According to r2SCAN meta-GGA, Cu2GaAlO4 in P-3m1 (+1% biaxial strain in the (0001) plane) has a lowest zone-center optical phonon frequency (negative if imaginary) of 62.77 cm^-1.
At the r2SCAN meta-GGA level, GeZnO2 in No. 156 shows a lowest zone-center optical phonon frequency (negative if imaginary) of 60.59 cm^-1.
According to r2SCAN meta-GGA, Cd5S3Se2 in No. 160 has a lowest zone-center optical phonon frequency (negative if imaginary) of 25.04 cm^-1.
According to DFT (PBE), In2GaAlSb4 in P-4m2 has a lowest zone-center optical phonon frequency (negative if imaginary) of 40.20 cm^-1.
According to PET-OMat-S (machine-learned potential), AlGa2N3 in No. 44 ((001) plane strained biaxially by +1%) has a lowest zone-center optical phonon frequency (negative if imaginary) of 175.3 cm^-1.
At the DFT (PBEsol) level, Al3PAs2 in No. 156 ((0001) plane strained biaxially by +0.5%) shows a lowest zone-center optical phonon frequency (negative if imaginary) of 65.55 cm^-1 and an orientationally averaged electronic relative permittivity εr,∞ of 9.139.
According to rev-vdW-DF2, CdAl2SnO6 in No. 164 has a lowest zone-center optical phonon frequency (negative if imaginary) of 53.16 cm^-1.
According to PET-OMat-S (machine-learned potential), ZrHfH2 in No. 25 has a lowest zone-center optical phonon frequency (negative if imaginary) of 44.25 cm^-1.
At the DFT (PBEsol) level, W2MoSi6 in No. 21 ((001) plane strained biaxially by -1%) shows a lowest zone-center optical phonon frequency (negative if imaginary) of 156.7 cm^-1.
According to DFT (PBE), a freestanding sheet of In2SeS (both in-plane lattice constants changed by +1.2%) has a lowest zone-center optical phonon frequency (negative if imaginary) of 35.74 cm^-1.
According to DFT (PBE), zinc blende ZnS ([001]–[110] shear strain: +3.6%) has a lowest zone-center optical phonon frequency (negative if imaginary) of 255.6 cm^-1, an orientationally averaged electronic relative permittivity εr,∞ of 5.936 and a direction-averaged n(0) of 2.436. When unstrained ZnS (F-43m) is measured, the electronic permittivity is 5.13. When unstrained ZnS (sphalerite, F-43m) is measured, the refractive index is 2.368 (visible).
At the DFT (PBE) level, CuPt-ordered InGaAs2 in R3m (-1.5% biaxial strain in the (0001) plane, other dimensions held) shows a lowest zone-center optical phonon frequency (negative if imaginary) of 46.40 cm^-1.
At the DFT (PBE) level, TiCo2Al in No. 123 (-2.4% [001] uniaxial strain) shows a lowest zone-center optical phonon frequency (negative if imaginary) of 194.5 cm^-1.
According to MACE-MPA-0 (machine-learned potential), cubic double perovskite Ba2MgWO6 has a lowest zone-center optical phonon frequency (negative if imaginary) of 115.0 cm^-1.
At the DFT (PBEsol) level, LiCu2 in No. 164 (at the lattice parameters of LiAg2) shows a lowest zone-center optical phonon frequency (negative if imaginary) of 91.08 cm^-1.
At the DFT-LDA level, GeSi3 in No. 156 shows a lowest zone-center optical phonon frequency (negative if imaginary) of 80.48 cm^-1.
At the rigid-ion Morse (force field) level, MgZnO2 in R-3m (-1.5% biaxial strain in the (0001) plane) shows a lowest zone-center optical phonon frequency (negative if imaginary) of 207.0 cm^-1.
According to PBE+D3(BJ), SnPtS3Se in No. 156 ((0001) plane strained biaxially by -2.4%) has a lowest zone-center optical phonon frequency (negative if imaginary) of 25.54 cm^-1.
According to MACE-MPA-0 (machine-learned potential), LaCuTi2O6 in No. 123 has a lowest zone-center optical phonon frequency (negative if imaginary) of -77.57 cm^-1.
At the DFT (PBEsol) level, TiHfCN in No. 123 ((001) plane strained biaxially by -1%) shows a lowest zone-center optical phonon frequency (negative if imaginary) of 228.2 cm^-1.
According to DFT (PBE), Cu2ScGaO4 in P-3m1 has a lowest zone-center optical phonon frequency (negative if imaginary) of 51.82 cm^-1, an orientationally averaged electronic relative permittivity εr,∞ of 5.904 and a direction-averaged n(0) of 2.430.
At the DFT (PBE) level, fluorite-type PtAl2 in Fm-3m (+1% biaxial strain in the (001) plane) shows a lowest zone-center optical phonon frequency (negative if imaginary) of 224.0 cm^-1.
According to DFT-LDA, CsSrF3 in No. 221 has a lowest zone-center optical phonon frequency (negative if imaginary) of -30.85 cm^-1.
At the Tersoff (force field) level, Ge3Si in No. 115 (uniaxial [001] strain of +2%, laterally clamped) shows a lowest zone-center optical phonon frequency (negative if imaginary) of 170.4 cm^-1.
At the SevenNet-0 (machine-learned potential) level, NiAuIn in No. 156 shows a lowest zone-center optical phonon frequency (negative if imaginary) of 42.60 cm^-1.
At the DFT (PBE) level, Ca2ZrTiO6 in Pmm2 shows a lowest zone-center optical phonon frequency (negative if imaginary) of 73.52 cm^-1, an orientationally averaged electronic relative permittivity εr,∞ of 4.418 and a direction-averaged n(0) of 2.102.
At the DFT (PBEsol) level, rock salt ScN ((001) plane strained biaxially by -1%) shows a lowest zone-center optical phonon frequency (negative if imaginary) of 279.9 cm^-1.
According to DFT (PBEsol), tetragonal PbTiO3 in No. 99 ((100) plane strained biaxially by +0.75%) has a lowest zone-center optical phonon frequency (negative if imaginary) of 86.82 cm^-1.
At the DFT (PBEsol) level, Mg6SSe5 in R3 shows a lowest zone-center optical phonon frequency (negative if imaginary) of 56.94 cm^-1, an orientationally averaged electronic relative permittivity εr,∞ of 4.670, a direction-averaged n(0) of 2.161 and a birefringence (ne − no) of 0.032.
According to r2SCAN meta-GGA, TiO2 in Pnma (+1.5% shear strain between [100] and [010]) has a lowest zone-center optical phonon frequency (negative if imaginary) of 30.22 cm^-1, an orientationally averaged electronic relative permittivity εr,∞ of 3.998 and a direction-averaged n(0) of 2.000. In the lab, unstrained TiO2 (phase not stated) shows a refractive index of 2.71. In the lab, unstrained TiO2 (rutile, P42/mnm) shows an electronic permittivity of 7.37 (weighted mean over directions).
According to GFN1-xTB (tight binding), 2H-WSe2 ((0001) plane strained biaxially by -3.6%) has a lowest zone-center optical phonon frequency (negative if imaginary) of 26.82 cm^-1.
At the MACE-MPA-0 (machine-learned potential) level, CaIn2ZrO6 in No. 155 shows a lowest zone-center optical phonon frequency (negative if imaginary) of -279.7 cm^-1.